Calculated properties

At the WC level, rutile-type rhodium dioxide (uniaxially strained by +2.25% along [110]) shows an electronic DOS in a window of about ±0.2 eV centered on the Fermi energy of 0.615 states/eV per atom.

Experiment gives Ni0.5Pt0.5 (alloy, Fm-3m) an ordered moment of 0.28 μB (for Ni, magnetic diffuse neutron scattering). According to r²SCAN, NiPt (space group P4/nmm) has an electronic DOS in a window of about ±0.2 eV centered on the Fermi energy of 0.957 states/eV per atom, a Fermi-surface average of v_F of 3.642 10⁵ m/s, a spin polarisation near the Fermi level of -57.10 % and a largest single-site spin moment (m_max) of 0.855 μB.

According to GGA-PBE, HfSi3Ti2 (space group Cmmm) (at p = 4 GPa) (remark: doubtful) has an electronic DOS in a window of about ±0.2 eV centered on the Fermi energy of 0.494 states/eV per atom.

At the PBE+D3(BJ) level, Au2CuClBr2 (space group P3m1) (remark: doubtful) shows an electronic DOS in a window of about ±0.2 eV centered on the Fermi energy of 0.282 states/eV per atom.

According to r²SCAN, C4Nb2TaTi (space group P2/m) has an electronic DOS in a window of about ±0.2 eV centered on the Fermi energy of 0.335 states/eV per atom.

According to r²SCAN, praseodymium nitride (space group Fm-3m) (ε_biax = -0.5% in the (001) plane) has an electronic DOS in a window of about ±0.2 eV centered on the Fermi energy of 3.268 states/eV per atom, a Fermi-surface average of v_F of 0.500 10⁵ m/s, a spin polarisation near the Fermi level of 96.60 %, a largest single-site spin moment (m_max) of 1.767 μB, an E_strain of 0.326 meV/atom and a ⟨σ_∥⟩ (tension positive) of 1.046 GPa.

At the GGA-PBE level, α-Zr (space group P63/mmc) (-3% biaxial strain in the (10-10) plane) shows an electronic DOS in a window of about ±0.2 eV centered on the Fermi energy of 1.102 states/eV per atom, an E_strain of 20.32 meV/atom and a ⟨σ_∥⟩ (tension positive) of -4.416 GPa.

According to GGA-PBE, GeIr4Si (space group P-6m2) has an electronic DOS in a window of about ±0.2 eV centered on the Fermi energy of 0.508 states/eV per atom.